DFT results

monoclinic Sr2InTaO6 (space group #12); SevenNet-0+D3(BJ) (machine-learned potential); volume: 13.6 Å3/atom; vs observed: volume = 13.61 Å³/atom (diffraction)